[r2SCAN] Pd6Cu2AuZn3 (Cmmm): cell volume per atom = 14.1 Å³ per atom
[r2SCAN] HgSnZn2Te4 (C2/m): cell volume per atom = 26.6 Å³ per atom
[revTPSS] Sr2AgAl (Fm-3m): cell volume per atom = 29.9 Å³ per atom
[r2SCAN] Pb2H2O2ClBr (P3m1): cell volume per atom = 19.5 Å³ per atom
[HSE06] Si-III, ε_biax = -0.5% in the (111) plane: cell volume per atom = 18.0 Å³ per atom [experimental value: unstrained Si (Ia-3): volume 18.26 Å³/atom (diffraction)]
[MACE-MPA-0 (machine-learned potential)] Sc2 Ti1 Zn3 (No. 65): cell volume per atom = 17.4 Å³ per atom
[Stillinger-Weber (force field)] ordered CdS0.2Se0.2Te0.6 (No. 160), +1.6% strain applied along the [0001] axis: cell volume per atom = 31.0 Å³ per atom
[HSE06] Cd7 Se3 Te4 (No. 160): cell volume per atom = 32.5 Å³ per atom
[r2SCAN] Ag1 La2 Rh2 (No. 10): cell volume per atom = 23.7 Å³ per atom
[r²SCAN+D3(BJ)-ATM] ordered AlAs0.8Sb0.2 (No. 119): cell volume per atom = 23.8 Å³ per atom
[PET-MAD-S 1.6 (machine-learned potential)] CsNa2BiBr6 (R3): cell volume per atom = 35.3 Å³ per atom
[optPBE-vdW] La1 O3 Y1 (No. 148): cell volume per atom = 16.3 Å³ per atom
[r²SCAN+rVV10+SOC] Al2 W1 (No. 63): cell volume per atom = 14.9 Å³ per atom
[PET-OMat-S (machine-learned potential)] In1 Pd3 Se2 Sn1 (No. 166): cell volume per atom = 20.6 Å³ per atom
[vdW-DF-cx] Cu1 Ga1 Hg2 S2 Se2 (No. 1): cell volume per atom = 23.9 Å³ per atom
[HSE12+SOC] As1 C1 Hf1 Ti1 (No. 186): cell volume per atom = 14.4 Å³ per atom
[PET-OMat-S (machine-learned potential)] As1 Bi1 Lu2 O8 (No. 5), ε_biax = +2.4% in the (001) plane (remark: doubtful: the cells may differ in a second way, such as a distortion that only some of them made, so their differences needn't come from the stated change): cell volume per atom = 12.6 Å³ per atom
[MACE-MPA-0 (machine-learned potential)] ordered Sr0.25Ca0.75O (No. 221): cell volume per atom = 15.0 Å³ per atom
[PET-OMat-S (machine-learned potential)] Hg4S3Se (Pmn21): cell volume per atom = 27.9 Å³ per atom
[PET-OMat-S (machine-learned potential)] La3 O6 Y1 (No. 156): cell volume per atom = 15.9 Å³ per atom
[PET-OMat-S (machine-learned potential)] Rb1 S2 Y1 (No. 160): cell volume per atom = 27.8 Å³ per atom [experimental value: Rb1 S2 Y1 (R-3m): volume 26.95 Å³/atom (302 K, diffraction)]
[MACE-MPA-0 (machine-learned potential)] Cu1 Hf1 Ni1 Rh1 (No. 47): cell volume per atom = 14.1 Å³ per atom
[GFN1-xTB (tight binding)] C1 Si1 (No. 58): cell volume per atom = 11.6 Å³ per atom [experimental value: C1 Si1 (R3m): volume 10.33 Å³/atom (diffraction)]
[PET-MAD-S 1.6 (machine-learned potential)] K1 O2 Tl1 (No. 164): cell volume per atom = 16.0 Å³ per atom